Within r2SCAN, HfCsF3 (No. 221) is found to have an atomic volume of 17.1 Å³ per atom.

LiNbO2 (P63/mmc) (-2% biaxial strain in the (11-20) plane) was studied in PET-MAD-S 1.6 (machine-learned potential), where its atomic volume equals 9.3 Å³ per atom. Experimentally, unstrained LiNbO2 (P63/mmc) has a volume of 9.66 Å³/atom (diffraction).

Within SevenNet-0 (machine-learned potential), tetragonal AGS is found to have an atomic volume of 22.2 Å³ per atom. In experiments on it, the volume is 21.15 Å³/atom (diffraction).

Within MACE-MPA-0 (machine-learned potential), NbHfSr2O6 (No. 123) is found to have an atomic volume of 13.9 Å³ per atom.

HfTa (Cmmm) was studied in PBEsol, where its atomic volume equals 19.2 Å³ per atom.

Within r2SCAN, SnC (Fm-3m) is found to have an atomic volume of 13.4 Å³ per atom.

wurtzite indium(III) arsenide (ε_[1-100] = +2%, uniaxial) was studied in PET-OMAD-S (machine-learned potential), where its atomic volume equals 28.5 Å³ per atom. In the lab, unstrained InAs (F-43m) shows a volume of 27.79 Å³/atom (diffraction).

Y3Pd4 (R-3) (at 1 GPa) was studied in LDA, where its atomic volume equals 19.1 Å³ per atom.